Calculated properties

2H-tungsten(IV) selenide in #194 / GLLB-SC / computed lowest direct bandgap 1.915 eV; vs observed: smallest direct gap = 1.69 eV (0 K, reflectance of the A exciton)
Ni2AuAg in P2/m / PBEsol / E$_{form}$ 0.22 eV/atom
Ge3Si3N8 in P-6, +3% biaxial strain in the (0001) plane / GLLB-SC / electron band mass 0.34 m₀
hexagonal WSeTe in #187, -0.75% (0001) biaxial strain / MACE-MPA-0+D3(BJ) (machine-learned potential) / average volume per atom 22.1 Å^3/atom
tetragonal EuIn$_2$SiGe in #107 / PBEsol / maximum local spin moment 6.558 μB
rhombohedral intermetallic ZnAl$_4$ in #166 / PET-OMat-S (machine-learned potential) / shear modulus (VRH average) 22.26 GPa / VRH Young's modulus 60.68 GPa / C$_{11}$ 102.1 GPa / C$_{12}$ 56.17 GPa / C$_{13}$ 61.54 GPa / C$_{33}$ 103.0 GPa
tetragonal zirconium orthogermanate (ZrGeO$_4$) in #119 / LDA / electron band mass 0.60 m₀
rhombohedral InSc$_3$AlN$_5$ (indium scandium aluminum nitride) in #160 / PBE / E$_{form}$ -1.25 eV/atom
orthorhombic BaPbSn$_2$O$_6$ (barium lead tin oxide) in #38, +1% (001) biaxial strain / PBEsol / electron band mass 0.23 m₀
monoclinic NaH$_4$GaO$_4$ in #10 / MACE-MPA-0 (machine-learned potential) (remark: doubtful: it includes the strain energy of another functional's geometry) / E$_{form}$ -1.45 eV/atom
monoclinic Ga$_3$AlP$_2$As$_2$ in #8, uniaxial [001] strain of +0.75% / PET-OMat-S+D3(BJ) (machine-learned potential) / total energy per atom referenced to zero strain 0.457 meV/atom / longitudinal stress in uniaxial tension (+) or compression (−) 0.886 GPa
rhombohedral AlGaCO in #160 / r²SCAN / computed electronic band gap 0.00 eV